First-principles data

When Se_Sb (site 2 of 8) in ordered In₀.₁₂₅Ga₀.₅Al₀.₃₇₅Sb in Cm, no. 8 (1 in 24) is calculated with r²SCAN, the unit cell dimension a is 7.602 angstrom, the length of lattice vector b is 4.385 angstrom, the length of lattice vector c is 28.73 angstrom, the average nearest-neighbor distance at the 4-coordinate dopant site is 2.696 angstrom and the per-atom volume change ΔV/V0 is -0.001 %.
We ran r²SCAN on Sr_Ca in Ag2 Ca1 Se2 in P3̄m1, no. 164 (1 in 6) and found that its unit cell dimension a is 4.354 angstrom, its length of lattice vector c is 7.148 angstrom, its average nearest-neighbor distance at the 6-coordinate dopant site is 3.070 angstrom and its per-atom volume change ΔV/V0 is 1.196 %.
When C_N (next to 1 Al, 1 In and 4 Sc) in ordered Sc₀.₆₂₅In₀.₂₅Al₀.₁₂₅N in C222, no. 21 (1 in 16) is calculated with r²SCAN, the unit cell dimension a is 6.385 angstrom, the length of lattice vector b is 8.959 angstrom, the length of lattice vector c is 6.397 angstrom, the average nearest-neighbor distance at the 6-coordinate dopant site is 2.257 angstrom and the per-atom volume change ΔV/V0 is 0.689 %.
We ran HSE on barium nitride hydride (Ba₂NH) in P3̄m1, no. 164 and found that its unit cell dimension a is 3.911 angstrom, its length of lattice vector c is 6.947 angstrom, its ρ_calc is 5.226 g/cm3, its mean NN distance is 2.787 angstrom and its shortest nearest-neighbor distance is 2.719 angstrom.
When ordered Sn₀.₁₂₅Ge₀.₇₅Si₀.₁₂₅ in Cm, no. 8 is calculated with r²SCAN, the unit cell dimension a is 7.051 angstrom, the length of lattice vector b is 4.071 angstrom and the length of lattice vector c is 26.77 angstrom.
We ran r²SCAN on Sb_Ta in tantalum disilicide (TaSi₂) in P3₂12, no. 153 (1 in 9) and found that its unit cell dimension a is 4.798 angstrom, its length of lattice vector c is 6.674 angstrom, its average nearest-neighbor distance at the 10-coordinate dopant site is 2.827 angstrom and its per-atom volume change ΔV/V0 is 3.035 %.
We ran r²SCAN on S_N (3-fold site) in Mo1 N3 Y1 in Cmcm, no. 63 (8.33% S) and found that its unit cell dimension a is 3.535 angstrom, its length of lattice vector b is 13.64 angstrom, its length of lattice vector c is 5.978 angstrom, its average nearest-neighbor distance at the 2-coordinate dopant site is 2.273 angstrom and its per-atom volume change ΔV/V0 is 6.487 %.
We ran r2SCAN+rVV10 on Ti_Sn (site 1 of 2) in tin disulfide (SnS₂) in R3̄m, no. 166 (1 in 12) and found that its unit cell dimension a is 3.649 angstrom, its length of lattice vector c is 53.56 angstrom, its average nearest-neighbor distance at the 6-coordinate dopant site is 2.482 angstrom and its per-atom volume change ΔV/V0 is -0.948 %.
We ran r²SCAN on Ge1 Sn2 Te4 in P1̄, no. 2 and found that its unit cell dimension a is 4.186 angstrom, its length of lattice vector b is 7.383 angstrom and its length of lattice vector c is 8.283 angstrom.
We ran r²SCAN on S5 Te2 Zn7 in Cm, no. 8 and found that its unit cell dimension a is 17.13 angstrom, its length of lattice vector b is 3.966 angstrom and its length of lattice vector c is 9.700 angstrom.
When In substituting for Ti in Sr2HfTiO6 in C2/m (1 in 4) is calculated with r²SCAN, the unit cell dimension a is 9.866 angstrom, the length of lattice vector b is 5.691 angstrom, the length of lattice vector c is 5.701 angstrom, the average nearest-neighbor distance at the 6-coordinate dopant site is 2.106 angstrom and the per-atom volume change ΔV/V0 is 2.201 %.
When As substituting for In in D019 Ti3In in P63/mmc (16.7% As) is calculated with r²SCAN, the unit cell dimension a is 5.854 angstrom, the length of lattice vector c is 4.745 angstrom, the average nearest-neighbor distance at the 12-coordinate dopant site is 2.861 angstrom and the per-atom volume change ΔV/V0 is -2.253 %.
We ran r2SCAN+D3(BJ) on Cl_Se (site 1 of 2) in ordered HfS₁.₆Se₀.₄ in P3m1, no. 156 (1 in 6) and found that its unit cell dimension a is 3.643 angstrom, its length of lattice vector c is 29.75 angstrom, its average nearest-neighbor distance at the 3-coordinate dopant site is 2.679 angstrom and its per-atom volume change ΔV/V0 is -0.540 %.
We ran HSE on Cd_Na (6-fold site) in La1 Na5 O16 W4 in I4₁/a, no. 88 (1 in 10) and found that its unit cell dimension a is 11.75 angstrom, its length of lattice vector c is 11.55 angstrom, its average nearest-neighbor distance at the 6-coordinate dopant site is 2.542 angstrom and its per-atom volume change ΔV/V0 is 1.051 %.
When Ti substituting for Mn in VMnGaC in P-3m1 (1 in 8) is calculated with GGA-PBEsol, the unit cell dimension a is 2.891 angstrom, the length of lattice vector c is 12.53 angstrom, the average nearest-neighbor distance at the 3-coordinate dopant site is 2.067 angstrom and the per-atom volume change ΔV/V0 is 0.844 %.
We ran GGA-PBEsol on Mo_W in Co1 Si2 W1 Zr1 in I4̄m2, no. 119 (1 in 5) and found that its unit cell dimension a is 3.734 angstrom, its length of lattice vector c is 10.69 angstrom, its average nearest-neighbor distance at the 8-coordinate dopant site is 2.531 angstrom and its per-atom volume change ΔV/V0 is -0.069 %.
We ran r²SCAN on Ag2 Ca1 Sr2 in P4/mbm, no. 127 and found that its unit cell dimension a is 8.420 angstrom and its length of lattice vector c is 4.628 angstrom.
When triclinic iridium ditelluride is calculated with r²SCAN, the unit cell dimension a is 3.986 angstrom, the length of lattice vector b is 6.815 angstrom, the length of lattice vector c is 14.65 angstrom, the ρ_calc is 9.860 g/cm3, the mean NN distance is 2.637 angstrom and the shortest nearest-neighbor distance is 2.601 angstrom. When it is measured, a = 3.949, b = 6.645, c = 14.405 Å (single crystal, 20 K, synchrotron single-crystal X-ray diffraction, on the paper's own axes). When IrTe2 (P-3m1) is measured, the density is 10.3 g/cm³ (X-ray density).
We ran r²SCAN on As1 Cu3 S1 Se3 in Cm, no. 8 and found that its unit cell dimension a is 7.732 angstrom, its length of lattice vector b is 7.786 angstrom and its length of lattice vector c is 6.669 angstrom.
We ran r²SCAN on B1 C1 Na1 in P6̄m2, no. 187 and found that its unit cell dimension a is 2.806 angstrom and its length of lattice vector c is 4.164 angstrom.
We ran r²SCAN on Al2 Cd1 O6 Sn1 in R3, no. 146 and found that its unit cell dimension a is 5.139 angstrom and its length of lattice vector c is 13.45 angstrom.
We ran r2SCAN+rVV10 on molybdenum difluoride dioxide (MoO₂F₂) in Cmcm, no. 63 and found that its unit cell dimension a is 5.505 angstrom, its length of lattice vector b is 5.584 angstrom, its length of lattice vector c is 8.129 angstrom, its ρ_calc is 4.412 g/cm3, its mean NN distance is 1.774 angstrom and its mean Mo–neighbor distance (6 nearest neighbors) is 1.935 angstrom. In the lab, MoO2F2 (phase not stated) shows a density of 3.49 g/cm³ (298 K).
When Mn_Nb in fergusonite yttrium niobate in C2/c, no. 15 (1 in 4) is calculated with HSE, the unit cell dimension a is 7.373 angstrom, the length of lattice vector b is 11.05 angstrom, the length of lattice vector c is 5.197 angstrom, the average nearest-neighbor distance at the 4-coordinate dopant site is 1.697 angstrom and the per-atom volume change ΔV/V0 is -0.309 %.
We ran r2SCAN+rVV10 on Fe substituting for Mo in ZrWMo2S8 in P-6m2 (1 in 6) and found that its unit cell dimension a is 3.270 angstrom, its length of lattice vector c is 24.62 angstrom, its average nearest-neighbor distance at the 6-coordinate dopant site is 2.335 angstrom and its per-atom volume change ΔV/V0 is -0.392 %.
When BeGeN2 in I-42d is calculated with HSE, the unit cell dimension a is 4.166 angstrom, the length of lattice vector c is 8.417 angstrom, the ρ_calc is 4.985 g/cm3, the mean NN distance is 1.790 angstrom and the shortest nearest-neighbor distance is 1.769 angstrom.
When Nb1 Ni8 in I4/mmm, no. 139 is calculated with GGA-PBEsol, the unit cell dimension a is 7.487 angstrom, the length of lattice vector c is 3.541 angstrom, the ρ_calc is 9.410 g/cm3, the mean NN distance is 2.456 angstrom and the shortest nearest-neighbor distance is 2.446 angstrom.
We ran r²SCAN on Cd2 N2 Sr1 in P3̄m1, no. 164 and found that its unit cell dimension a is 3.806 angstrom, its length of lattice vector c is 6.640 angstrom, its ρ_calc is 6.786 g/cm3, its mean NN distance is 2.405 angstrom and its mean Sr–neighbor distance (6 nearest neighbors) is 2.731 angstrom.
When Ag3 Rb1 Se2 in P3̄m1, no. 164 is calculated with r²SCAN, the unit cell dimension a is 5.850 angstrom and the length of lattice vector c is 6.351 angstrom.
We ran r²SCAN on Hg1 Pb4 Se4 Te1 in I4mm, no. 107 and found that its unit cell dimension a is 4.423 angstrom, its length of lattice vector c is 30.44 angstrom, its ρ_calc is 8.214 g/cm3, its mean NN distance is 2.896 angstrom and its mean Hg–neighbor distance (6 nearest neighbors) is 3.030 angstrom.
When Ga_Zn in Ag1 Pd2 Zn1 in P4/mmm, no. 123 (25% Ga) is calculated with r²SCAN, the unit cell dimension a is 2.939 angstrom, the length of lattice vector c is 6.955 angstrom, the average nearest-neighbor distance at the 8-coordinate dopant site is 2.576 angstrom and the per-atom volume change ΔV/V0 is 0.265 %.
We ran r²SCAN on Sn substituting for Ge in LaPd2GeSb in Cmme (1 in 6) and found that its unit cell dimension a is 6.388 angstrom, its length of lattice vector b is 6.394 angstrom, its length of lattice vector c is 10.46 angstrom, its average nearest-neighbor distance at the 4-coordinate dopant site is 2.636 angstrom and its per-atom volume change ΔV/V0 is 1.276 %.
We ran r²SCAN on Mg1 Rh2 Si1 in P4/mmm, no. 123 and found that its unit cell dimension a is 2.930 angstrom and its length of lattice vector c is 6.348 angstrom.